Computed values

[r²SCAN] AuMo4GeC2 in #187: elastic constant C33 = 322.8 GPa, elastic constant C44 = 72.09 GPa, Poisson's ratio (Hill average) = 0.349, longitudinal speed of sound in a polycrystal = 5.633 km/s, transverse speed of sound in a polycrystal = 2.716 km/s, elastic Debye temperature = 380.5 K
[r2SCAN+D3(BJ)] Nb3VSe10 in Pm: volume = 25.6 Å³ per atom
[PET-OMAD-S (machine-learned potential)] AlGaSTeSe in #1, P1 order with 43% unlike pairs: volume = 25.9 Å³ per atom
[r²SCAN] Pt4Co4Ga in I4/mmm: net moment = 0.96 μB per atom
[SevenNet-0 (machine-learned potential)] Rh5RuMoTa in #25: volume = 14.8 Å³ per atom
[SevenNet-l3i5 (machine-learned potential)] PtMg2Ca in #63: energy of formation = -0.65 eV per atom
[PBEsol] Mn3Cu3Se8 in R-3m, spins parallel: volume = 18.6 Å³ per atom
[MACE-MPA-0 (machine-learned potential)] GaLaOSe2 in #129: lowest optical phonon at the zone centre (negative if imaginary) = -133.8 cm⁻¹
[HSE06] CsGeSbBr6 in #149: calculated band gap = 3.45 eV
[PBEsol] VNb2N3 in #8, +2.4% uniaxial strain along [100], other dimensions held: density of states within about 0.4 eV of the Fermi level = 0.298 states/eV per atom, energy relative to the unstrained cell = 10.61 meV/atom, uniaxial stress, positive in tension = 14.38 GPa
[LDA] CrSb2 in #34, +2% uniaxial strain along [100]: density of states within about 0.4 eV of the Fermi level = 0.422 states/eV per atom, largest spin moment on one atom = 2.945 μB [lab value: unstrained CrSb2 (phase not stated): ordered moment 1.94 μB (for Cr, 4 K, neutron diffraction)]
[LDA] Al2SbBi in #115: volume = 29.6 Å³ per atom
[BEEF-vdW] monoclinic Ag2CO3, +1.5% uniaxial strain along [100]: volume = 14.2 Å³ per atom [lab value: unstrained Ag2CO3 (P21/m): volume 12.57 Å³/atom (diffraction)]
[MS2] YGaO3 in P4mm (remark: doubtful): hole mass (harmonic mean over directions) = 0.948 m_e
[HSE06] GaZnCuSe3 in #8, Cm order with 57% unlike pairs (remark: doubtful: it includes the strain energy of another functional's geometry): energy relative to the Cm order with 71% unlike pairs = 32.67 meV/atom
[r²SCAN] GaNi3Co4 in #139, -1% biaxial strain in the (001) plane: density of states within about 0.2 eV of the Fermi level = 0.788 states/eV per atom, spin polarisation near the Fermi level = -63.13 %, largest spin moment on one atom = 1.842 μB
[PBEsol] NiCoZr2Sb2 in #115, on the lattice of Zr2CoNiBi2: density of states within about 0.2 eV of the Fermi level = 0.478 states/eV per atom, shear modulus (Hill average) = 63.47 GPa, Young's modulus (Hill average) = 159.2 GPa, elastic constant C11 = 188.5 GPa, elastic constant C12 = 78.93 GPa, elastic constant C13 = 56.73 GPa
[MACE-MPA-0 (machine-learned potential)] SnCd2O4 in #70: energy of formation = -1.33 eV per atom
[PET-OMat-S (machine-learned potential)] PdCo2VN in #123 (remark: without LO-TO splitting): top optical phonon = 538 cm⁻¹
[r²SCAN] Pt3Al5 in Cmmm: energy of formation = -0.80 eV per atom
[WC] TiCsSe2 in #15, -1% biaxial strain in the (100) plane: net moment = 0.25 μB per atom
[SCAN] ScTlF6 in #148: mean electron mass = 0.87 electron masses
[PBEsol] Ga2Ti2Fe in #127, -3% biaxial strain in the (001) plane: net moment = 0.18 μB per atom
[r²SCAN] Ga3NbAl4 in #139, on the lattice of Zr4NbGa3: mean distance to the nearest neighbour = 2.803 Å, mean distance from the Al site to its 14 nearest neighbours = 3.117 Å
[r2SCAN+rVV10] Sn2V2S7Se in #156: energy of formation = -0.76 eV per atom
[r2SCAN+rVV10] ReHfSe3Te in #6: energy of formation = -0.65 eV per atom
[r2SCAN+D3(BJ)] WTiS4 in P-6m2: energy of formation = -1.18 eV per atom
[GW (G0W0 from r2SCAN)] C2N4O4S3 in C2/c: calculated smallest direct gap = 3.987 eV
[r²SCAN] CsNaBr2 in P4/nmm: mean electron mass = 0.37 electron masses
[r²SCAN] AlIn3N3As in #6: shortest distance from As to its first shell of neighbours = 2.380 Å, longest distance from As to its first shell of neighbours = 2.584 Å
[revPBE0] BeAs2 in #15, at 8 GPa: calculated smallest direct gap = 1.781 eV
[HSE06] BiSn2Ni3 in #63: calculated band gap = 0.00 eV